Compound, Space group, System, Method, Remark, Cell volume per atom [Å³ per atom], measured
3R-MoS2, R3m, +3% uniaxial strain along [0001], rev-vdW-DF2, -, 18.3, unstrained MoS2 (R3m): volume 17.73 Å³/atom (diffraction)
KNaGe2H6, Pm, -, PET-MAD-S 1.6 (machine-learned potential), doubtful: it relaxed to a cell whose proportions differ from the given one's by over 8%, 16.6, -
Sc3Ni2Zn, P4/mmm, "(100) biaxial strain, ε = -1.2%", PET-OMat-S (machine-learned potential), -, 16.6, -
SrBi2O6, P-31m, "(10-10) biaxial strain, ε = +1.5%", SCAN+rVV10, -, 16.2, unstrained SrBi2O6 (P-31m): volume 15.77 Å³/atom (diffraction)
CaMg2CdO4, Cmmm, "(001) biaxial strain, ε = -3%", r2SCAN meta-GGA, -, 11.2, -
Ir6SiGe, I-42m, "ε_[001] = +1.5%, uniaxial", r2SCAN meta-GGA, -, 14.1, -
Ti3Zn, Pm-3n, -, HISS, -, 16.0, -
ilmenite-type NiTiO3, -, -, r2SCAN meta-GGA, not the ground state, 10.0, volume 10.08 Å³/atom (diffraction)
TaNb2V2, Cmcm, -, HSE06 hybrid DFT, doubtful: it relaxed to a cell whose proportions differ from the given one's by over 8%, 16.1, -
CaPtGeSi2, I4mm, -, PET-OMat-S (machine-learned potential), -, 18.8, -
CdZn5S3Se3, P3m1, -, PBEsol+U, -, 21.3, -
Nb3Ni, Pm-3n, -, SevenNet-l3i5 (machine-learned potential), -, 16.7, -
SrAgIn, Imm2, -, r²SCAN+rVV10, -, 27.0, -
Ba2V3O9, P21, +0.75% uniaxial strain along [001], r2SCAN meta-GGA, -, 15.0, unstrained Ba2V3O9 (P21): volume 14.70 Å³/atom (diffraction)
HfTiMo2N4, P2/m, -, PET-MAD-S 1.6 (machine-learned potential), -, 10.4, -
CdZnGe2P4, I-4, -, PET-OMat-S (machine-learned potential), -, 21.8, -
AlPOTeSe2, P1, -, TM, -, 24.7, -
Ti3Zn2Ga, P-3m1, -, DFT (PBEsol), -, 15.0, -
BaCu2As2, P4/mmm, -, rSCAN, -, 21.1, -
HfV2C2, Immm, -, PET-MAD-S 1.6 (machine-learned potential), -, 12.1, -
Tl3VSe4, I-43m, -, rVV10, -, 30.1, -
InGaN2, R3m, -1% biaxial strain in the (0001) plane, DFT (PBEsol), -, 13.2, -
TiPtAl, P63/mmc, -1.2% uniaxial strain along [11-20], DFT (PBEsol), -, 15.0, -
Y2Pt2Sn, Immm, -, AM05, -, 21.4, -